Q: What does r²SCAN give for Ti2NbC2 (C2/c)?
A: The density ρ is 5.63 g cm⁻³, the energy relative to competing phases is 62 meV atom⁻¹, the cohesive energy per atom is 6.98 eV atom⁻¹ and the electronic DOS g(EF) is 0.45 per eV per atom.

Task: estimate the r²SCAN result for the (071) face of Ta5CN4 (Amm2).
Answer: specific surface energy 3.1 J/m^2

Q: What does r2SCAN+rVV10 give for PtSnS (Pca21)?
A: The V/N is 19 Å³ per atom.

Task: estimate the r²SCAN result for Sr7Ru12O36(O2)2 (P-1).
Answer: bulk modulus 80 GPa

Task: estimate the r2SCAN+rVV10 result for Be6CdH12 (R-3).
Answer: conduction-band density of states effective mass 2.68 m₀, hole DOS mass 2.48 m₀, minimum interband spacing to the next-higher band over near-edge electron states 0.50 eV, effective electron mass mn* in the direction of lowest mass 0.40 m₀, largest principal value of the conduction-band effective mass tensor 0.77 m₀ and splitting between the spin-up and spin-down conduction band minima 0.00 eV

Q: What does r²SCAN give for Li4Sc3Zr7Ir8Cu3Sn6Sb4 (Pm)?
A: The shear modulus of elasticity is 68 GPa and the E-modulus is 174 GPa.

Task: estimate the r²SCAN result for the (103) surface of Be2GeSiN4 (I-42m).
Answer: specific surface energy 2.9 J/m^2

Q: What does HSE give for KBiTeS (P21/c)?
A: The calculated direct band gap is 1.93 eV and the calculated band-gap energy (incl. SOC) is 1.12 eV.

Q: What does r²SCAN give for the (10-11) surface of TiBeSi (P63/mmc)?
A: The electron work function is 3.9 eV.

Task: estimate the r²SCAN result for Ta7V12WS38 (P3).
Answer: bulk modulus 41 GPa

Task: estimate the r²SCAN result for Li2ZrN2 (lithium zirconium nitride) (P63mc).
Answer: V/N 10 Å³ per atom

Task: estimate the r2SCAN+rVV10 result for the (0001) surface of Pt3Rh6Se16 (P3m1) (another cut).
Answer: specific surface energy 0.3 J/m^2

Q: What does LDA give for O in dilute solid solution in Zr26N27 (Fm-3m)?
A: The enthalpy of solution of O substituting for N is -2.71 eV, the ΔH_sol(O on N site) at saturation is 1.16 eV and the misfit volume of substitutional oxygen on the nitrogen sublattice is -0.4 Å³.

Q: What does HSE give for tetragonal double perovskite barium yttrium tantalate?
A: The calculated VBM–CBM gap is 5.1 eV.
Experimentally, Ba2YTaO6 (Fm-3m) has a band gap of 4.6 eV (powder, diffuse reflectance).

Task: estimate the r²SCAN result for the (100) face of VBO4 (I-4).
Answer: E_ads of H2O (r2SCAN) -0.53 eV

Task: estimate the r²SCAN result for the (102) face of PrNiRhAs2 (P4/nmm).
Answer: electron work function 4.0 eV